{"formula": "ordered Sc₀.₅Al₀.₅BN₂", "sg": "P3m1, no. 156", "xc": "PBE+D3(BJ)", "calculated band gap [eV]": 0.0}
{"formula": "C40 niobium disilicide", "sg": "P6₄22, no. 181", "xc": "AM05", "calculated band gap [eV]": 0.0, "lab value": "band gap = 0 eV (a metal, no gap)"}
{"formula": "ordered YSc₀.₅In₁.₅N₃", "sg": "C2, no. 5", "case": "under uniaxial strain of +2.4% in the [001] direction", "xc": "WC", "calculated band gap [eV]": 1.2}
{"formula": "ordered WSe₁.₅Te₀.₅", "sg": "P3m1, no. 156", "case": "(0001) in-plane biaxial strain of +2%", "xc": "optB88-vdW", "calculated band gap [eV]": 0.5}
{"formula": "AlB₂P₂Sb", "sg": "P3m1, no. 156", "case": "at the lattice parameters of AlB₂P₂As", "xc": "PBE", "remark": "doubtful: the gap is so narrow that the bands may be crossed or inverted", "calculated band gap [eV]": 0.0}
{"formula": "calcium nitride fluoride (Ca₂NF)", "sg": "P3̄m1, no. 164", "xc": "GW (G0W0@PBE)", "calculated band gap [eV]": 2.4}
{"formula": "GeIn₄O₈", "sg": "C2/m, no. 12", "xc": "PBE", "calculated band gap [eV]": 1.2}
{"formula": "ReS₄W", "sg": "P6̄m2, no. 187", "xc": "PBE+D3(BJ)", "calculated band gap [eV]": 0.0}
{"formula": "FeHfLiO₄", "sg": "I4̄m2, no. 119", "xc": "r2SCAN", "calculated band gap [eV]": 2.3}
{"formula": "ordered W₀.₅Mo₀.₅Se₂", "sg": "P6̄m2, no. 187", "xc": "GW (G0W0@PBE)", "remark": "doubtful", "calculated band gap [eV]": 0.9, "lab value": "W0.5Mo0.5Se2 (monolayer, P63/mmc): optical gap = 1.57 eV (monolayer, 300 K, photoluminescence)"}
{"formula": "anti-CdCl2-type cesium oxide", "case": "at 0.5 gigapascals", "xc": "PBEsol", "calculated band gap [eV]": 1.1, "lab value": "Cs2O (R-3m): band gap = 2.0 eV (n-type)"}
{"formula": "Ba4InNbO8", "sg": "C2/m", "case": "+2% biaxial strain in the (100) plane", "xc": "r2SCAN", "calculated band gap [eV]": 2.8}
{"formula": "O₆PbSrTi₂", "sg": "P4/mmm, no. 123", "case": "strained +4.5% in shear between [110] and [001]", "xc": "PBE", "calculated band gap [eV]": 1.9, "lab value": "Pb0.5Sr0.5TiO3 (alloy): optical gap = 3.55 eV (film)"}
{"formula": "FeSi-type ruthenium monosilicide", "sg": "P2₁3, no. 198", "case": "(001) in-plane biaxial strain of -1.5%", "xc": "PBE", "remark": "doubtful: the gap is so narrow that the bands may be crossed or inverted", "calculated band gap [eV]": 0.1, "lab value": "unstrained RuSi (P213): band gap = 0.31 eV (activated resistivity)"}
{"formula": "AlGaO₃", "sg": "R3, no. 146", "xc": "PBE", "calculated band gap [eV]": 3.6, "lab value": "AlGaO3 (alloy, R-3c): band gap = 6.45 eV (film, XPS energy-loss onset)"}
{"formula": "Au₄Cr", "sg": "I4/m, no. 87", "case": "uniaxial strain ∥ [100]: +1%, transverse dimensions constant", "xc": "PBE", "calculated band gap [eV]": 0.0}